trigonal SnSi₂C₃ (space group P3m1), (0001) in-plane biaxial strain of -1% | DFT (PBE) | cell volume per atom 12.5 Å³ per atom
BaSrHf2O6 (space group Pmm2) | DFT (PBE) | cell volume per atom 14.6 Å³ per atom
Ba2LaTaO6 (space group R-3) | SevenNet-0 (machine-learned potential) | cell volume per atom 16.6 Å³ per atom
trigonal HgCd₃S₂Se₂ (space group P3m1) | SevenNet-l3i5+D3(BJ) (machine-learned potential) | cell volume per atom 27.2 Å³ per atom
L21 Ni₂MnIn | DFT (PBE) | cell volume per atom 13.8 Å³ per atom [experiment: volume 14.01 Å³/atom (diffraction)]
brucite MgH₂O₂ | rev-vdW-DF2 | cell volume per atom 8.2 Å³ per atom [experiment: volume 8.20 Å³/atom (diffraction)]
rock-salt silver iodide | GFN1-xTB (tight binding) | cell volume per atom 28.9 Å³ per atom [experiment: AgI (P6mm): volume 34.45 Å³/atom (diffraction)]
Al4P3Sb (space group Cm) | PET-OMat-S (machine-learned potential) | cell volume per atom 22.9 Å³ per atom
trigonal MgZn₄O₅ (space group P3m1), (0001) in-plane biaxial strain of -0.5% | rigid-ion Morse (force field) | cell volume per atom 11.7 Å³ per atom
rhombohedral HgZnSTe (space group R3m), at 4 GPa | revPBE+D3(BJ) | cell volume per atom 25.0 Å³ per atom
trigonal Ga₂AlN₃ (space group P3m1), (0001) in-plane biaxial strain of -1.5% | DFT (PBEsol) | cell volume per atom 10.8 Å³ per atom
orthorhombic PbPd₂O₃ (space group Cmmm), at 4 GPa | PET-MAD-S 1.6 (machine-learned potential) | cell volume per atom 14.0 Å³ per atom
trigonal CdMnSe₂ (space group P3m1) | DFT-LDA | cell volume per atom 25.6 Å³ per atom
CaMg2Ni9 (space group R-3m) | DFT (PBE) | cell volume per atom 13.3 Å³ per atom
orthorhombic GaAlP₂ (space group Ima2) | PET-MAD-S 1.6 (machine-learned potential) | cell volume per atom 20.4 Å³ per atom
Sn2SSe (space group R-3m) | DFT (PBEsol) | cell volume per atom 25.0 Å³ per atom